Calculated properties

H3 N1 O6 Sr2 (P-62m), calcium on the strontium site, site fraction 1/4 | r2SCAN | theoretical widest band gap in the vicinity of the Fermi level: 3.363 eV | theoretical HOMO-LUMO gap: 3.363 eV
Mn1 Sb2 Yb1 (P4/nmm), iron on the manganese site, site fraction 1/8 | HSE06 (remark: doubtful: the pseudopotential, basis or grid may have caused an error; 4f moments left out) | total magnetization of the cell: 3.25 Bohr magnetons | maximum atom-resolved spin moment: 4.267 Bohr magnetons
H6 Os1 Sr2(110) surface (Fm-3m), 5.3 Å thick film | r2SCAN | valence band maximum below the vacuum level: 3.70 eV
O6 Si2 V1(001) surface (C2/c), 5.0 Å thick film | PBEsol | electron affinity: 4.92 eV
In4 Pd1 Pt2, slab cut parallel to the (10-11) plane, thickness: approx. 7 Å, indexing: ordered cell, substitution: Ga for outermost In | r2SCAN-L | density of states within about 0.2 eV of the Fermi energy: 0.380 states/eV per atom
La2TaN3O (Immm), (100) surface, 4.0 Å film | HSE06 | valence band maximum below the vacuum level: 3.39 eV
Cu2 S3 Si1, slab cut parallel to the (010) plane, with a thickness of about 11 Å, orientation given in the ordered crystal's own axes | TASK | theoretical band-gap energy: 0.86 eV
Hf2TiNi4Si4 (Immm), neutral Si-on-Ni antisite, 33-atom cell, from the pure elements | AM05 (remark: doubtful: it includes the strain energy of another functional's geometry) | ΔE_f: 1.44 eV
Y2Mo2Ge2C, (100) film, about 9 Å thick (on the ordered crystal's own axes) | HSE06 | density of states within about 0.2 eV of the Fermi energy: 0.369 states/eV per atom
Pd3 Sc2 Zr1 (P4/mmm), neutral zirconium-site vacancy, periodic cell with 24 atoms | N12 | density of states within about 0.4 eV of the Fermi energy: 0.828 states/eV per atom
Ag2 Be1 S3 Sn1 Te1 (P1) | HSE06 | density: 5.049 g/cc | average distance from each atom to its closest neighbor: 2.307 angstrom | unit-cell parameter a: 5.798 angstrom | cell parameter along the b axis: 6.031 angstrom | c-axis length: 6.653 angstrom | average S nearest-neighbor distance: 2.108 angstrom
ordered PtSnMo0.5W0.5S6 (C2) | rev-vdW-DF2 (remark: doubtful) | electron effective mass m*: 1.13 m0
ordered Hf0.8Zr0.2Se1.6Te0.4, two-dimensional structure | sX-LDA | valence band maximum below the vacuum level: 5.47 eV
ordered ScTe0.5Se0.5 (R-3m), neutral interstitial selenium, periodic cell with 28 atoms | HSE06 | density of states within about 0.4 eV of the Fermi energy: 0.430 states/eV per atom
Ru1 Sb2 Y1(100) surface (P4/nmm), 13.0 Å thick film | PET-MAD-S 1.6 (machine-learned potential) | surface energy per unit area: 1.09 J/m2
Au (C2/m), (110) surface, 9.9 Å film | HSE06 | theoretical band-gap energy: 0.00 eV; vs experiment: bulk Au (Fm-3m): band gap 0 eV (a metal, no gap)
delafossite copper aluminum oxide (R-3m), iron on the copper site, doped with 25% iron | r2SCAN (remark: doubtful: the run may have ended in a false, metastable or unconverged electronic or spin state) | average bond length at the dopant site (2 nearest neighbors): 1.871 angstrom
Bi1 La2 Te1 (R-3m), selenium on the tellurium site, site fraction 1/7 | MS-PBEl (remark: doubtful: it includes the strain energy of another functional's geometry) | substitutional energy: -0.51 eV
Ga2 In2 N7 Sc3 (R3m) | HSE06 | formation energy: -0.79 eV per atom
Ga1 Ge2 Na5(001) surface (P21/m), 8.1 Å thick film | PBEsol | electron affinity: 2.46 eV
Co1 Ir2 (C2/m) | PBEsol | density of states within about 0.2 eV of the Fermi energy: 1.173 states/eV per atom | DOS spin polarization near E_F: -2.55 % | maximum atom-resolved spin moment: 1.414 Bohr magnetons
C2 Ge1 Nb4 Sb1 (P-6m2) | r2SCAN+rVV10 | density of states within about 0.4 eV of the Fermi energy: 0.435 states/eV per atom
Ni1 Ti3 (Pm-3n), molybdenum on the titanium site, site fraction 1/24 | PBEsol | density of states within about 0.4 eV of the Fermi energy: 1.245 states/eV per atom
famatinite-type Cu3SbSe4, silver on the copper site (site 1 of 2), site fraction 1/12 | PBEsol | density of states within about 0.4 eV of the Fermi energy: 0.391 states/eV per atom
ordered Cd0.75Hg0.25Se0.5Te0.5 (Amm2), antimony on the tellurium site, site fraction 1/8 | r2SCAN | substitutional energy: 1.58 eV
NbMoN (P4/nmm), (101) surface, 11.4 Å film | HSE06 | vacuum work function: 4.35 eV
As1 Ni2 Sn1(001) surface (Pmmn), 13.0 Å thick film | r2SCAN+rVV10 | density of states within about 0.2 eV of the Fermi energy: 0.563 states/eV per atom
F1 Na3 Te1 (R-3m), selenium on the tellurium site, site fraction 1/7 | HSE06 | theoretical widest band gap in the vicinity of the Fermi level: 3.214 eV | theoretical HOMO-LUMO gap: 3.214 eV
Ni1 O2 Rb3, slab cut parallel to the (100) plane, around 9 Å in thickness | HSE06 | maximum atom-resolved spin moment: 0.934 Bohr magnetons
kusachiite (copper bismuth oxide) | AM05 (remark: not the ground state; doubtful: the moment doesn't fit the electron count, so bands are partly filled on this k-mesh) | maximum atom-resolved spin moment: 0.442 Bohr magnetons; vs experiment: ordered moment 0.85 μB (for Cu, by neutron diffraction)
C5 Mo1 Ta2 Zr2 (Cm), tin on the tantalum site (site 1 of 2), site fraction 1/6 | HSE06 | density of states within about 0.4 eV of the Fermi energy: 0.241 states/eV per atom
Hf3N (P6322), neutral N vacancy, 24-atom cell, Hf-rich | HSE06 (remark: doubtful: it includes the strain energy of another functional's geometry) | ΔE_f: 0.14 eV